| compound | space group | case | method | remark | result | measured |
|---|---|---|---|---|---|---|
| Li2Hg2PSb | R3m, no. 160 | [1-100] axis strained uniaxially by -1% | PET-MAD-S 1.6 (machine-learned potential) | - | volume 22 Å³/atom | - |
| ZrRuTe | F-43m | - | DFT (r2SCAN) | - | hole mass (harmonic mean over directions) 0.702 m_e | - |
| Mg6CdO7 (magnesium cadmium oxide) | R-3m, no. 166 | - | DFT (r2SCAN) | without LO-TO splitting | top optical phonon 692 cm-1 | - |
| GeSb2S4 | R-3m, no. 166 | (0001) plane strained biaxially by -3%, remaining dimensions unchanged | r2SCAN+rVV10 | - | lowest optical phonon at the zone centre (negative if imaginary) 45.08 cm⁻¹ | - |
| Ag2AuCoO4 (silver gold cobalt oxide) | Pm, no. 6 | - | DFT-PBEsol | - | energy of formation -0.2 eV/atom | - |
| TiAu2Zn | P4/mmm | - | MACE-MPA-0 (machine-learned potential) | - | energy of formation -0.3 eV/atom | - |
| Ag3Al5 intermetallic | P2/m, no. 10 | - | PET-MAD-S 1.6 (machine-learned potential) | - | lowest optical phonon at the zone centre (negative if imaginary) 73.69 cm⁻¹ | - |
| AlSiTe3 | C2/m, no. 12 | (001) plane strained biaxially by +1.5%, remaining dimensions unchanged | hybrid DFT (HSE06) | - | computed band gap 1.7 eV | - |
| InGa3P4 | P3m1 | - | DFT (r2SCAN) | - | lowest optical phonon at the zone centre (negative if imaginary) 54.14 cm⁻¹ | - |
| SrPtP2 | P2/m | - | HISS | - | computed band gap 0.0 eV | - |
| MnPd2PtO6 (manganese palladium platinum oxide) | Cmmm, no. 65 | - | PET-OMat-S (machine-learned potential) | - | lowest optical phonon at the zone centre (negative if imaginary) 132.2 cm⁻¹ | - |
| ZnGeN2 | P63/mmc | - | PET-OMat-S (machine-learned potential) | without LO-TO splitting | top optical phonon 894 cm-1 | ZnGeN2 (Pna21): highest zone-centre phonon 785.9 cm⁻¹ (single crystal, polarized micro-Raman) |
| Ta2VMo3 intermetallic | P4/mmm, no. 123 | - | DFT-PBEsol | - | density of states within about 0.2 eV of the Fermi level 0.672 states/eV per atom; shear modulus (Hill average) 76.62 GPa; Young's modulus (Hill average) 208.1 GPa; elastic constant C11 404.2 GPa; elastic constant C12 163.3 GPa; elastic constant C13 163.2 GPa | - |
| WPt3 intermetallic | P4/mmm, no. 123 | - | DFT (r2SCAN) | - | elastic constant C13 219.2 GPa; elastic constant C33 407.1 GPa; elastic constant C44 100.4 GPa; Poisson's ratio (Hill average) 0.336; longitudinal speed of sound in a polycrystal 4.502 km/s; transverse speed of sound in a polycrystal 2.239 km/s | - |
| BaSr3Mg2Sb2As2 | Cm, no. 8 | - | DFT-PBEsol | doubtful | static permittivity 16 | - |
| SrYGa2 intermetallic | Amm2, no. 38 | - | DFT-PBEsol | - | bulk modulus 44 GPa | - |
| RbLaTl2Br6 (rubidium lanthanum thallium bromide) | R3, no. 146 | - | r2SCAN+SOC | - | computed band gap 3.7 eV | - |
| TiV5Sb2 (titanium vanadium antimonide) | P-4m2, no. 115 | - | MACE-MPA-0 (machine-learned potential) | - | volume 16 Å³/atom | - |
| Zr2AgAl intermetallic | I4/mmm, no. 139 | cell parameters taken from Zr2ZnAl | SCAN | - | density of states within about 0.2 eV of the Fermi level 0.789 states/eV per atom; mean Fermi velocity 4.302 10⁵ m/s | - |
| SnSi2Ge2 | Cm, no. 8 | under an applied pressure of 1 GPa | DFT (r2SCAN) | - | lowest optical phonon at the zone centre (negative if imaginary) 60.29 cm⁻¹ | - |
| MgCd5S2Te4 | P3m1 | at 6 GPa | evGW0@PBEsol | - | computed band gap 1.0 eV | - |
| InGa2AlAs4 (indium gallium aluminum arsenide) | I-42m, no. 121 | - | DFT-PBEsol | - | computed smallest direct gap 0.462 eV | - |
| TaNi2Cu intermetallic | I-4m2, no. 119 | cell parameters taken from ZrNi2Cu | DFT-PBEsol | doubtful | Drude plasma energy (along c) 1.721 eV | - |
| ZrTaSi (zirconium tantalum silicide) | I4/mmm, no. 139 | [001]–[100] shear strain: +3% | DFT-PBEsol | - | lowest optical phonon at the zone centre (negative if imaginary) 134.7 cm⁻¹ | - |